Simulation summary

ordered Ga0.5Al0.5As (P3m1), +1% equibiaxial strain in (0001) / GFN1-xTB (tight binding) (remark: without LO-TO splitting) / maximum zone-center phonon frequency (no LO-TO splitting) 317 1/cm
LiCuZr4S8 (F-43m) / SevenNet-l3i5 (machine-learned potential) / formation energy per atom -1.43 eV per atom
Cu3SbTe4 (R3m), at 1.5 GPa / PBE+D3(BJ) / volume per atom 27.4 Å³/atom
TiMoN2 (P3m1) / PET-OMat-S (machine-learned potential) (remark: without LO-TO splitting) / maximum zone-center phonon frequency (no LO-TO splitting) 565 1/cm
ordered Ta0.5Nb0.5Mo2 (F-43m) / LDA / theoretical energy band gap 0.00 eV
ScSn3Si4 (Pm-3m), +0.75% biaxial strain in the (001) plane / PET-OMat-S (machine-learned potential) / volume per atom 22.4 Å³/atom
orthorhombic La2TiO5, +1% equibiaxial strain in (001) / PBEsol / distance from lanthanum to the furthest atom in its first coordination sphere 2.546 Å / strain component in the direction normal to (001) -1.284 %
AuSbSSe (R3m), P = 3 GPa / PBE+D3 / CBM effective mass 0.23 m_e
gallium-III (I4/mmm) / r²SCAN / theoretical energy band gap 0.00 eV [lab value: Ga (phase not stated): band gap 0 eV (a metal, no gap)]
TiCrC2 (R-3m) / PBE / density of electronic states g(E) within roughly 0.2 eV on either side of the Fermi level 0.518 states/eV per atom / average vF 2.718 10⁵ m/s
titania (P6222), +1% equibiaxial strain in (10-10) / PET-OMat-S (machine-learned potential) / volume per atom 20.4 Å³/atom [lab value: unstrained TiO2 (P42/mnm): volume 10.39 Å³/atom (300 K, diffraction)]
TiTaRu2 (P2/m) / PBE / density of electronic states g(E) within roughly 0.2 eV on either side of the Fermi level 0.882 states/eV per atom / average vF 4.711 10⁵ m/s
GdPt3In5Ga (Pmmn) / PBE+U / theoretical k-mesh bandgap (can be wider than the actual bandgap, values under 0.1 eV given as 0) 0.00 eV
molybdenum diselenide, two-dimensional crystal, -3% in-plane biaxial strain / GFN1-xTB (tight binding) / lowest Γ-point phonon frequency excluding acoustic modes (imaginary reported as negative) 145.1 1/cm
LuIn2GaO6 (R3) / PBEsol (remark: doubtful) / harmonic average of the effective mass of holes over crystal directions 2.345 m_e
HfSn2SiO8 (Pmmm), -1% equibiaxial strain in (001) / PBE / harmonic average of the effective mass of holes over crystal directions 2.209 m_e
paraelectric LN (R-3c) / GLLB-SC / theoretical direct gap Eg,dir 4.925 eV [lab value: LiNbO3 (R3c): smallest direct gap 4.3 eV (single crystal, 298 K, direct transition)]
Mn2Ni4CdGa (R-3m) / vdW-DF-cx (remark: doubtful: it includes the strain energy of another functional's geometry) / formation energy per atom -0.07 eV per atom
ordered W0.5Mo0.5 (P4/mmm) / r²SCAN (remark: doubtful: it includes the strain energy of another functional's geometry) / formation energy per atom 0.01 eV per atom
TiZn2 (P63/mmc), -1.5% uniaxial strain along [11-20] / TPSS / density of electronic states g(E) within roughly 0.4 eV on either side of the Fermi level 0.658 states/eV per atom / spin polarization near the Fermi level -13.25 % / largest atomic spin magnetic moment 0.953 μB
ordered GaP0.5As0.5 (P3m1), +1.5% equibiaxial strain in (0001) / PBEsol / harmonic average of the effective mass of holes over crystal directions 0.131 m_e / strain energy per atom 4.898 meV atom⁻¹ / half-trace of the in-plane stress tensor (compression negative) 2.517 GPa
Hf3Si5C4Ge4 (P3m1), P = 5 GPa / CHGNet 0.3.0 (machine-learned potential) (remark: doubtful: it relaxed to a cell whose proportions differ from the given one's by over 8%) / volume per atom 15.9 Å³/atom
SrTaNb2C6 (Cm), -2.4% equibiaxial strain in (010) / PBE / distance from strontium to the furthest atom in its first coordination sphere 2.774 Å / strain component in the direction normal to (010) 2.490 %
B2 NiAl (Pm-3m) / LDA / bulk modulus K 190 GPa [lab value: bulk modulus 166 GPa]
ordered ZnS0.5Te0.5 (P3m1) / PET-OMat-S+D3(BJ) (machine-learned potential) / elastic stiffness coefficient c44 17.30 GPa / isotropic Poisson ratio (VRH) 0.332 / speed of sound (longitudinal, polycrystalline) 4.194 km/s / speed of sound (shear waves, polycrystal) 2.103 km/s / Debye characteristic temperature from elastic data 244.4 K
Cu2InGaO4 (P-3m1), +0.5% uniaxial strain along [0001] / PBEsol (remark: without LO-TO splitting) / maximum zone-center phonon frequency (no LO-TO splitting) 716 1/cm
WMo3S3Te5 (Cm), +3.6% shear strain between [010] and [001] / optB88-vdW / harmonic average of the effective mass of holes over crystal directions 1.951 m_e
CaZn2PSb (Pmmm) / PET-OMAD-S (machine-learned potential) / formation energy per atom -0.39 eV per atom
NbSbBr (P3m1) / vdW-DF-cx / volume per atom 23.8 Å³/atom
AgGaOTe (R3m), at 8 GPa / r²SCAN / theoretical energy band gap 0.00 eV
HfF2I2 (Cmmm) / LDA / CBM effective mass 1.11 m_e
ordered CdS0.5Se0.5 (Cm), Cm ordering, 44% unlike pairs / PBEsol / formation energy per atom -0.60 eV per atom